Computed values

At the EAM (force field) level, Pt4Ag (space group R-3m, no. 166) (remark: without LO-TO splitting) shows a top optical phonon of 166 cm-1.
At the GGA-PBEsol level, WP2 (space group Cmc2_1, no. 36) (+2% biaxial strain in (100), no Poisson relaxation) (remark: without LO-TO splitting) shows a top optical phonon of 503 cm-1. In the lab, unstrained WP2 (Cmc21) shows a highest zone-centre phonon of 550 cm⁻¹ (single crystal, Raman scattering).
According to r²SCAN, BeZn4S3Te2 (space group R3m, no. 160) (+1% (10-10) biaxial strain) (remark: without LO-TO splitting) has a top optical phonon of 501 cm-1.
At the GGA-PBEsol level, Rb2BeO2 (space group Ibam, no. 72) (remark: without LO-TO splitting) shows a top optical phonon of 777 cm-1.
At the PET-OMat-S (machine-learned potential) level, Ca2Cu2Ge2C (space group C2/m, no. 12) (remark: without LO-TO splitting) shows a top optical phonon of 750 cm-1.
According to LDA, Pb2CaSbBr2Cl (space group P4/mmm, no. 123) (remark: without LO-TO splitting) has a top optical phonon of 210 cm-1.
According to MACE-MPA-0 (machine-learned potential), ordered Mg0.8Zn0.2O (space group I4/m, no. 87) (remark: without LO-TO splitting) has a top optical phonon of 492 cm-1.
According to PET-OMat-S (machine-learned potential), PtNi5 (space group Cmmm, no. 65) (lattice parameters set to CoNi5 values) (remark: without LO-TO splitting) has a top optical phonon of 318 cm-1.
At the HISS level, SrMgZnGa2 (space group I-4m2, no. 119) (-0.75% (110) biaxial strain) (remark: without LO-TO splitting) shows a top optical phonon of 247 cm-1.
At the SevenNet-0 (machine-learned potential) level, ordered W0.5Mo0.5SiC2 (space group P3m1, no. 156) (remark: without LO-TO splitting) shows a top optical phonon of 823 cm-1.
At the GGA-PBEsol level, Ta5MoN6 (space group P-6, no. 174) (remark: without LO-TO splitting) shows a top optical phonon of 685 cm-1.
At the r2SCAN+D3(BJ) level, HgGaSSe (space group R3m) (remark: without LO-TO splitting) shows a top optical phonon of 302 cm-1.
According to LDA, omega-phase Ti (uniaxial strain ε = +0.75% along [0001]) (remark: without LO-TO splitting) has a top optical phonon of 218 cm-1.
According to GGA-PBEsol, ordered Hg0.6Zn0.4Te (space group I-4m2, no. 119) (uniaxial strain ε = +2.4% along [001]) (remark: without LO-TO splitting) has a top optical phonon of 180 cm-1.
At the GGA-PBEsol level, K2TeCl4I2 (space group I4/mmm, no. 139) (under 4.5 GPa) (remark: without LO-TO splitting) shows a top optical phonon of 307 cm-1.
At the GGA-PBEsol level, Zr4W (space group I4/m) (remark: without LO-TO splitting) shows a top optical phonon of 191 cm-1.